Simulation summary

Pu2O3 in #164, neutral hydrogen interstitial, supercell of 30 atoms
functional: HSE06
net spin magnetization integrated over the cell: 59 Bohr magnetons
largest local spin magnetic moment μ_spin: 4.223 Bohr magnetons

ordered In0.375Ga0.125Al0.5N in #8
functional: HSE06
calculated largest eigenvalue gap in the neighborhood of the Fermi level: 2.301 eV
calculated energy gap between occupied and unoccupied states: 2.301 eV

ordered Hf0.5Ti0.5NbGe in #107, (100) face, 3.8 Å thick film
functional: r2SCAN
surface energy σ: 2.2 J m-2

Rb2CrCl4 in #139, (001) face, 7.9 Å thick film
functional: HSE06
remark: doubtful
electron affinity (EA): 2.1 eV

chalcopyrite AgInTe2
functional: r2SCAN
formation enthalpy: -0.4 eV atom⁻¹
measured: formation enthalpy = -0.2982 eV/atom (powder, 298 K, solid-state EMF at 420-489 K)

YbF3, thin (010)-oriented layer, ≈10-Å-thick layer
functional: N12
remark: 4f levels left out
electron affinity (EA): 2.1 eV

Ti6CoCu5 in #35, (010) face, 6.5 Å thick film
functional: r2SCAN+rVV10
surface energy σ: 2.1 J m-2

Mg6Zn2S3O2SeTe2 in Pmm2
functional: MS0
remark: doubtful: it includes the strain energy of another functional's geometry
formation enthalpy: -1.3 eV atom⁻¹

GeSiC in #8, neutral carbon vacancy (site 1 of 2), supercell of 36 atoms
functional: PBEsol
density of states within about 0.4 eV of the Fermi energy: 0.130 states/eV per atom

Ti4TaRu3Cu2 in #8, neutral titanium on the ruthenium site (next to 3 Ta and 5 Ti), 30-atom host supercell, chemical potentials taken from the elemental phases
functional: MACE-MPA-0 (machine-learned potential)
energy of formation: 1.2 eV

La3GaO in #166, nitrogen on the oxygen site, sublattice concentration 1/7
functional: r2SCAN
a-axis lattice constant: 7.092 angstrom
lattice parameter c: 8.694 angstrom
doped-site bond distance d_avg, averaged over the 6 nearest neighbours: 2.490 angstrom
per-atom volume change ΔV/V_0: 0.505 %

NiIn3 in P42/mnm, (100) surface, 13.5 Å film
functional: HSE06
density of states within about 0.2 eV of the Fermi energy: 0.407 states/eV per atom

Zr6IrSn2 in P-62m, Ga substituting for Sn, 1 in 6
functional: r2SCAN+SOC
density of states within about 0.4 eV of the Fermi energy: 0.926 states/eV per atom

ScPd5Te in #123, phosphorus on the tellurium site, sublattice concentration 1/4
functional: PBEsol+DMFT
maximum long-time d-shell magnetic moment in the paramagnetic phase: 0.017 Bohr magnetons
largest instantaneous d-shell moment m_inst: 0.689 Bohr magnetons

PdBiS in P213, Cl substituting for S, 1 in 8
functional: HSE06
density of states within about 0.4 eV of the Fermi energy: 0.244 states/eV per atom

ScZrZn2 in Fm-3m
functional: PET-MAD-S 1.6 (machine-learned potential)
compression modulus: 81 GPa

Ba2PdZn3Ga4 in #115, neutral zinc vacancy (4-fold site), supercell of 30 atoms
functional: PBEsol
density of states within about 0.4 eV of the Fermi energy: 0.529 states/eV per atom

Nb2CSb in #166, neutral niobium vacancy, 28-atom host supercell, chemical potentials taken from the elemental phases
functional: HSE06
remark: doubtful: it includes the strain energy of another functional's geometry
energy of formation: 2.3 eV

LiCeCu2P2, thin (11-20)-oriented layer, around 8 angstroms thick, outermost cerium swapped out for lanthanum
functional: r2SCAN
electron affinity (EA): 3.2 eV

monoclinic WP2
functional: rev-vdW-DF2
density of states within about 0.4 eV of the Fermi energy: 0.330 states/eV per atom

Sn5Ge2Si5 in P3m1, neutral Si vacancy (site 3 of 5), 36-atom cell
functional: PBEsol
density of states within about 0.4 eV of the Fermi energy: 0.200 states/eV per atom

BaAgVTe3 in #11, (001) face, 9.5 Å thick film
functional: r2SCAN
net spin moment: 0.3 μ_B/atom

HfIn2, (001) film, about 13 Å thick, with Zn for the outermost In
functional: HSE06
calculated band gap: 0.0 eV

Ba3Si6N2O12 in P-3, C substituting for N, 1 in 4
functional: WC
calculated largest eigenvalue gap in the neighborhood of the Fermi level: 3.163 eV
calculated energy gap between occupied and unoccupied states: 1.050 eV
measured: undoped Ba3Si6N2O12 (P-3): optical gap = 5.25 eV (powder, Tauc plot with exponent 1/2, diffuse reflectance)

Ba6Sr8Ca in #148, (10-11) face, 8.6 Å thick film
functional: sX-LDA
workfunction: 2.5 eV

chalcopyrite ZnSiN2
functional: GW (G0W0@r2SCAN)
calculated band gap: 4.7 eV

Sr2PbF6 in #71
functional: PET-MAD-S 1.6 (machine-learned potential)
average volume per atom: 17 Å^3/atom

ordered TiIrSi0.5Ge0.5 in #187
functional: HSE06
single-crystal elastic constant C33: 374.1 GPa
single-crystal elastic constant C44: 70.71 GPa
maximum phonon frequency at Γ (simulation cell): 354.2 cm-1
Voigt-Reuss-Hill Poisson ratio ν_VRH: 0.320
polycrystalline longitudinal sound velocity: 5.623 km/s
speed of sound (shear waves, polycrystal): 2.892 km/s

Mg3Ni2In2 in #166, (11-20) face, 11.2 Å thick film
functional: r2SCAN
mean NN distance: 2.632 angstrom
extent of the slab's atomic coordinates along the surface normal: 9.441 angstrom
minimum nearest-neighbour distance: 2.489 angstrom

Mg5In2Ga in #139
functional: PBEsol
frequency of the lowest Γ-point optical mode (negative values denote imaginary frequencies): 66.60 cm-1

Hf3Pd2NiGaAl2, thin (010)-oriented layer, ~12 Å slab cut parallel to {10-10} of the hexagonal parent structure, with Pt occupying the outermost Pd sites
functional: HSE06
workfunction: 4.3 eV

Pt5Al in #12
functional: EAM (force field)
arithmetic mean of the Voigt and Reuss shear moduli: 60.42 GPa
VRH Young's modulus: 167.8 GPa
Voigt-Reuss-Hill Poisson ratio ν_VRH: 0.389
polycrystalline longitudinal sound velocity: 4.244 km/s
speed of sound (shear waves, polycrystal): 1.811 km/s
Debye temperature derived from elastic moduli: 246.8 K